Simulation summary

Q: What does DFT (LDA) give for a 2D sheet of InGa2TeSe2 (uniaxially strained in-plane by +3%, normal to a shortest lattice vector, remaining dimensions unchanged) (remark: doubtful)?
A: The electron affinity χ is 4.3 eV.

Task: estimate the DFT-r2SCAN result for Sn3Ge12Si in R3m.
Answer: a-axis length 4.130 angstrom, c lattice constant 80.91 angstrom, density 5.233 g/cc and mean nearest-neighbor separation 2.488 angstrom

Task: estimate the HSE06+D3(BJ) result for C6H8N2O2Se in P21/c (remark: doubtful).
Answer: electron effective mass m* 1.43 m₀

Q: What does DFT-HSE06 give for MgGa2HfO6 in R3 (+3% uniaxial strain along [0001], other dimensions held)?
A: The calculated minimum vertical band gap is 5.098 eV, the E_strain is 7.961 meV atom⁻¹ and the applied uniaxial stress (σ > 0 for tension) is 8.212 GPa.

Task: estimate the DFT-HSE06 result for Fe3Sn in P63/mmc (biaxial ε∥ = +0.5%, (10-10) plane) (remark: doubtful: the cells may differ in a second way, such as a distortion that only some of them made, so their differences needn't come from the stated change).
Answer: net magnetization 2.2 μB/atom
In the lab, unstrained Fe3Sn (P63/mmc) shows a saturation moment per atom of 1.7 μB (single crystal, 2 K, SQUID magnetometry).

Task: estimate the DFT-r2SCAN result for TaNbSi3C5 in P3m1 (+2% uniaxial strain along [1-100]).
Answer: density of electronic states g(E) within roughly 0.2 eV on either side of the Fermi level 0.298 states/eV per atom, E_strain 5.308 meV atom⁻¹ and applied uniaxial stress (σ > 0 for tension) 7.241 GPa

Task: estimate the PET-OMat-S (machine-learned potential) result for Li2SnGeSe4 in I-42m.
Answer: lowest optical-branch frequency at the BZ center (negative for an imaginary mode) -68.52 cm-1

Q: What does r²SCAN+rVV10 give for WSTe in P2/m?
A: The d_avg (W site to first-shell neighbours) is 2.421 angstrom.

Q: What does PET-OMAD-S (machine-learned potential) give for Cu2HgSiS2Te2 in Fmm2?
A: The bulk modulus K is 60 GPa.

Task: estimate the DFT-HSE06 result for double perovskite Sr2CrNbO6 ((111)-layered antiferromagnetic order) (remark: doubtful: it includes the strain energy of another functional's geometry).
Answer: E − E(FM start) -14.93 meV per Cr atom

Q: What does MACE-MPA-0 (machine-learned potential) give for Ag3AuS2 in R32?
A: The lowest optical-branch frequency at the BZ center (negative for an imaginary mode) is 34.73 cm-1.

Task: estimate the PET-OMat-S+D3(BJ) (machine-learned potential) result for Mg2CdBr6 in C2/m.
Answer: enthalpy of formation -1.6 eV per atom